Computed values

## delafossite CuInO2 (R-3m), (10-10) surface, 3.8 Å film
PET-OMAD-S+D3(BJ) (machine-learned potential) results
surface energy σ: 1.43 J/m²

## TiNbO4 (I-4m2, No. 119)
PBEsol results
remark: doubtful
mean density of states in a window of roughly ±0.4 eV centred on E_F: 0.505 states/eV per atom
spin polarization around the Fermi energy: 40.81 %

## TiCoBi (F-43m), (110) surface, 10.5 Å film
LAK results
remark: doubtful: it includes the strain energy of another functional's geometry
surface energy σ: 1.31 J/m²

## rocksalt MgSe(1 1 0) surface, film thickness 9.7 Å
MACE-MPA-0+D3(BJ) (machine-learned potential) results
surface energy σ: 0.95 J/m²

## monoclinic NaNiO2
r2SCAN results
lattice constant a: 5.326 Å
cell parameter along the b axis: 2.828 Å
c-axis length: 5.538 Å
density: 4.843 g cm⁻³
mean NN distance: 2.001 Å
lattice angle β of the conventional cell: 110.8 degrees
experiment: a = 5.321, b = 2.844, c = 5.582 Å (powder diffraction, on the paper's own axes), density 4.72 g/cm³ (monoclinic low-temperature form)

## LiFe2ZnAs2 (P4mm, No. 99), In_Li, on 1 of 4 sublattice sites
WC results
mean density of states in a window of roughly ±0.4 eV centred on E_F: 0.643 states/eV per atom

## ScVSn2 (Pmn21, No. 31)
LDA results
mean density of states in a window of roughly ±0.2 eV centred on E_F: 0.791 states/eV per atom
spin polarization around the Fermi energy: 22.84 %
maximum site-projected spin moment: 1.461 μB

## ordered W0.5Mo0.5S0.75Se1.25 (P3m1, No. 156)
HSEsol results
theoretical maximum gap around the Fermi energy: 1.115 eV
theoretical gap between the highest occupied and lowest unoccupied levels: 1.115 eV

## boron carbide (B13C2), neutral C_B (next to 5 B and 1 C), 30-atom simulation cell
r2SCAN results
mean outward NN displacement Δr around the defect: -0.014 Å
largest host-atom relaxation distance: 0.116 Å

## Ni3Ga4 (C2/m), (001) surface, 9.1 Å film
PBEsol results
surface energy σ: 1.34 J/m²

## ZrSiO4(1 1 0) surface (F-43m, No. 216), film thickness 8.8 Å
rigid-ion Morse (force field) results
surface energy σ: 1.49 J/m²

## Y2GeSiO7 (Cm, No. 8), Cl_O (site 1 of 5), on 1 of 21 sublattice sites
PBE results
substitutional energy: 3.79 eV